Simulation summary

NiCu2 (space group P-3m1), neutral Cu-on-Ni antisite, 27-atom cell
functional: HSE
average DOS within approximately ±0.4 eV of the Fermi level: 0.233 states/eV per atom
electron spin polarization in an energy window around EF: -28.34 %
largest single-site spin moment (m_max): 0.868 μ_B

LaAu2ZnAl (space group I-4m2)
functional: PET-OMAD-S (machine-learned potential)
volume: 20.5 Å^3/atom

Sn6Ti3S6P2Se10 (space group Cm), well-separated dopants
functional: HSE06+D3(BJ)
average DOS within approximately ±0.4 eV of the Fermi level: 0.096 states/eV per atom

MnCr2TaO8 (space group Cmmm), (010) surface, 9.6 Å film
functional: r²SCAN+rVV10
remark: not the ground state; doubtful: it includes the strain energy of another functional's geometry
E_surf: 1.20 J m⁻²

BaZnSn2 (space group C2/c), Au substituting for Zn, 1 in 8
functional: GGA-PBEsol
average DOS within approximately ±0.4 eV of the Fermi level: 0.317 states/eV per atom

hafnium silicide Hf8Si (space group I4/mmm), (1 0 0) slab, thickness t = 9.3 Å
functional: r²SCAN
mean nearest-neighbour (NN) spacing: 2.934 Å
vertical distance between the film's topmost and bottommost nuclei: 7.581 Å
shortest interatomic distance: 2.751 Å

TaMo6 intermetallic (space group R-3), (11-20) slab, thickness t = 17.6 Å
functional: WC
WF: 4.03 eV

orthorhombic SrSnO3 (space group Pnma)
functional: HSEsol
computed largest energy gap near the Fermi level: 3.806 eV
computed occupied-unoccupied gap: 3.806 eV
experiment: band gap 4.1 eV